First-principles data

HSE06 gives a 2D slab of Hf3S5Se a calculated band gap of 1.9 eV.
r²SCAN predicts that InBAs2 in P-4m2 (+3% biaxial strain in the (001) plane) has a calculated band gap of 0.0 eV.
PBE0@PBE predicts that Si2CGe in I-42d has a calculated band gap of 1.7 eV.
GW (G₀W₀@PBE) predicts that ScIn2GaN4 in Cm, monoclinic (-1.5% isotropic strain within the (001) plane) has a calculated band gap of 1.7 eV.
LDA (VWN) predicts that a 2D slab of CuI has a calculated band gap of 2.0 eV.
In the lab, GaS (P63/mmc) shows a band gap of 2.5 eV. HSE06 predicts that β-GaS has a calculated band gap of 2.3 eV.
When InSe (R3m) is measured, the band gap is 1.35 eV (layered bulk crystal, polytype not specified, optical transmission). HSE06@PBE predicts that InSe in R3m, rhombohedral has a calculated band gap of 0.9 eV.
Measurements on Al2O3 (C2/m) find a band gap of 7.4 eV (θ). SCAN gives theta-Al2O3 in C2/m, monoclinic a calculated band gap of 5.4 eV.